{"compound": "wurtzite silicon carbide", "system": "+1.6% strain along [1-100], no Poisson relaxation", "method": "PBEsol", "ΔE vs. the undeformed cell [meV per atom]": 3.923, "applied uniaxial stress (σ > 0 for tension) [GPa]": 7.820}
{"compound": "ordered Hg0.75Zn0.25S0.5Te0.5", "space_group": "Amm2, no. 38", "method": "PET-MAD-S 1.6+D3(BJ) (machine-learned potential)", "VRH shear modulus G [GPa]": 15.79, "modulus of elasticity (Hill average) [GPa]": 42.94, "highest Gamma-point phonon wavenumber of the calculated cell [1/cm]": 263.2, "Poisson's ratio (Voigt–Reuss–Hill average)": 0.360, "longitudinal wave velocity of the polycrystalline aggregate [km s⁻¹]": 3.154, "speed of sound (shear waves, polycrystal) [km s⁻¹]": 1.476}
{"compound": "Ba2Zn2O2SeTe", "space_group": "P3m1, no. 156", "method": "r2SCAN+D3(BJ)", "lowest Γ-point phonon frequency excluding acoustic modes (imaginary reported as negative) [1/cm]": 44.92, "mean electronic dielectric constant ε∞": 5.274, "directionally averaged long-wavelength refractive index": 2.296}
{"compound": "MgMnNi4Au2N2", "space_group": "I4/mmm", "system": "-2% biaxial strain in the (100) plane", "method": "HSE06", "remark": "not the ground state; doubtful", "ΔE vs. the undeformed cell [meV per atom]": 8.933, "mean in-plane stress σ∥ (positive = tensile) [GPa]": -6.004}
{"compound": "potassium yttrium sulfide (KYS2)", "space_group": "R3m, no. 160", "experiment": "KYS2 (R-3m): volume = 25.54 Å³/atom (293 K, diffraction)", "method": "r2SCAN", "volume per atom [Å^3/atom]": 26.1}
{"compound": "ordered Rb0.5Li2.5H2At", "space_group": "C222, no. 21", "method": "optB88-vdW", "heat of formation [eV atom⁻¹]": -0.63}
{"compound": "KLuPo2", "space_group": "P6_3/mmc, no. 194", "method": "HSE06", "calculated direct gap Eg,dir [eV]": 2.074}
{"compound": "intermetallic ZrNi2Sn", "space_group": "P6_3/mmc, no. 194", "method": "MACE-MPA-0 (machine-learned potential)", "lowest Γ-point phonon frequency excluding acoustic modes (imaginary reported as negative) [1/cm]": 94.25}
{"compound": "Cu2CdGeS2Se2", "space_group": "Fmm2", "system": "-2.4% biaxial strain in the (001) plane", "method": "PBEsol", "volume per atom [Å^3/atom]": 20.6}
{"compound": "CuAu-ordered copper indium sulfide", "space_group": "P-4m2, no. 115", "experiment": "CuInS2 (chalcopyrite, I-42d): Debye temperature = 264 K", "method": "PET-OMat-S (machine-learned potential)", "elastic stiffness coefficient c44 [GPa]": 34.89, "Poisson's ratio (Voigt–Reuss–Hill average)": 0.328, "longitudinal wave velocity of the polycrystalline aggregate [km s⁻¹]": 4.625, "speed of sound (shear waves, polycrystal) [km s⁻¹]": 2.340, "Debye characteristic temperature from elastic data [K]": 279.8}
{"compound": "Li2TeIBr5", "space_group": "Cm", "system": "-2% uniaxial strain along [100]", "method": "HSE06+D3", "remark": "without LO-TO splitting", "top zone-centre optical mode [1/cm]": 268}
{"compound": "yttrium bismuth vanadium oxide (YBiV2O8)", "space_group": "I-4m2, no. 119", "method": "mBEEF", "volume per atom [Å^3/atom]": 13.9}
{"compound": "intermetallic AgMg2Ga", "space_group": "R3m, no. 160", "method": "r2SCAN+SOC", "remark": "doubtful", "density of states within about 0.2 eV of the Fermi energy [states/eV per atom]": 0.312}
{"compound": "lead cadmium selenide (Pb3CdSe4)", "space_group": "C2/m, no. 12", "system": "-0.75% (010) biaxial strain", "method": "HSE12", "remark": "doubtful: the k-points may have missed a band edge, or a crossing of bands", "calculated energy gap [eV]": 1.42}
{"compound": "intermetallic NiPt5Fe2", "space_group": "I4/mmm, no. 139", "system": "-1.2% (001) biaxial strain", "method": "PBEsol", "volume per atom [Å^3/atom]": 13.7}
{"compound": "Cd6S2Te3Se", "space_group": "Cm, no. 8", "method": "Stillinger-Weber (force field)", "remark": "without LO-TO splitting", "top zone-centre optical mode [1/cm]": 344}